First-principles data

Sr$_{2}$Ga$_{2}$Al in C2/m was studied in HSE06 (remark: doubtful: it includes the strain energy of another functional's geometry), where its E$_{form}$ equals -0.40 eV/atom.
Within PBEsol, V$_{4}$W$_{5}$ in I4/mmm is found to have a second-order elastic constant C$_{33}$ of 429.1 GPa, a second-order elastic constant C$_{44}$ of 71.70 GPa and a Poisson's ratio (Voigt–Reuss–Hill average) of 0.350.
Within r2SCAN, Au substituting for Al in AlN in F-43m (1 in 16) is found to have a substitutional energy of 8.32 eV.
Within HSE06, Hf$_{6}$CuTe$_{2}$(10$\bar{1}$0) in P$\bar{6}$2m (thickness t = 6.5 Å) is found to have a calculated electronic band gap of 0.00 eV.
NiGaO$_{3}$(001) in R$\bar{3}$ (thickness t = 8.8 Å) was studied in HSE03, where its calculated electronic band gap equals 1.64 eV.
Within BEEF-vdW, ScTaAu8 in P4/m is found to have an E$_{form}$ of -0.23 eV/atom.
Ca$_{2}$Ag$_{5}$Zn$_{5}$ in Pmmm was studied in r2SCAN, where its near-Fermi-level density of states (DOS, window half-width ≈ 0.4 eV) equals 0.411 states/eV per atom.
Within r2SCAN, the point defect Cl$_\text{S}$ in MgCd$_{3}$STe$_{3}$ in P3m1 (sublattice concentration 1/4) is found to have an a of 4.550 Å, a unit-cell edge length c of 14.66 Å, an average bond length at the dopant site (4 nearest neighbors) of 3.014 Å and a change in cell volume per atom of 3.002 %.
Within r2SCAN+D3(BJ), the neutral point defect V$_\text{Ga}$ (site 1 of 2) in ordered In$_{0.75}$Ga$_{0.25}$Se in P1 (relative to the pure elements, supercell of 32 atoms) is found to have a defect formation enthalpy ΔH$_{f}$ of 2.70 eV.
Within HSE12, K$_{3}$F$_{2}$Br(100) in Immm (thickness t = 12.8 Å) is found to have a calculated minimum direct band gap of 5.146 eV.
Within HSE06, InGa$_{3}$PSb$_{3}$(010) in P1 (thickness t = 8.5 Å) (remark: doubtful: it includes the strain energy of another functional's geometry) is found to have a surface energy σ of 0.44 J/m2.
Ca4Bi6O13 in Amm2 was studied in DD-RSH-CAM, where its calculated max. energy gap near E$_{F}$ equals 3.729 eV and its calculated energy separation between the highest filled and lowest empty states equals 3.729 eV. Measurements on it find a band gap of 2.82 eV (powder, diffuse reflectance).
The (010) surface of La4Br5Cl in C2/m (6.0 Å film) was studied in PBEsol, where its near-Fermi-level density of states (DOS, window half-width ≈ 0.2 eV) equals 0.760 states/eV per atom.
The point defect Mn$_\text{Ta}$ in fergusonite LuTaO$_{4}$ in C2/c (sublattice concentration 1/4) was studied in HISS, where its calculated max. energy gap near E$_{F}$ equals 3.449 eV, its calculated energy separation between the highest filled and lowest empty states equals 3.449 eV, its total spin magnetic moment of the cell equals 2 μ_B and its maximum site-projected spin moment equals 1.890 μ_B.
Sc$_{2}$Mn$_{2}$CSi$_{2}$(100) in I4/mmm (thickness t = 3.8 Å) was studied in PBEsol, where its magnetic moment per atom equals 0.57 Bohr magnetons per atom.
Within r2SCAN, D023 MgAg$_{3}$(100) in I4/mmm (thickness t = 6.1 Å) is found to have a surface energy σ of 1.02 J/m2.
Fe$_{2}$Ni$_{3}$ in C2/m was studied in HSE06, where its magnetic moment per atom equals 1.75 Bohr magnetons per atom. In the lab, Fe0.4Ni0.6 (alloy, Fm-3m) shows a saturation moment per atom of 1.45 μB.
A neutral Pt vacancy in RhPt in P4/nmm (32-atom cell, Rh-rich) was studied in r2SCAN, where its defect formation enthalpy ΔH$_{f}$ equals 1.17 eV.
Within PBEsol, YGe$_{2}$NbO$_{6}$(010) in Amm2 (thickness t = 6.2 Å) is found to have a surface energy σ of 0.61 J/m2.
Within HISS, the neutral point defect Mn$_\text{Hf}$ in MnHfF$_{6}$ in Fm$\bar{3}$m (periodic cell with 32 atoms) is found to have a calculated energy separation between the highest filled and lowest empty states of 2.542 eV, a total spin magnetic moment of the cell of 23 μ_B and a maximum site-projected spin moment of 4.493 μ_B.
Within r2SCAN, Al substituting for Ge in BaSrPtGe in R3m (1 in 7) is found to have a substitutional energy of 0.31 eV.
In$_{4}$GaAs$_{2}$Sb$_{3}$ in Imm2 was studied in PET-OMat-S (machine-learned potential), where its B$_{0}$ equals 42 GPa.
Within MGGAC, TiTa$_{4}$Nb$_{5}$(101) in P4/mmm (thickness t = 9.6 Å) is found to have a work function of 3.74 eV.
The neutral point defect Ca$_\text{Zn}$ in Ca$_{3}$Cu$_{2}$Zn$_{2}$P$_{4}$ in P$\bar{3}$m1 (relative to the pure elements, supercell of 44 atoms) was studied in HSE06 (remark: doubtful: it includes the strain energy of another functional's geometry), where its defect formation enthalpy ΔH$_{f}$ equals 0.10 eV.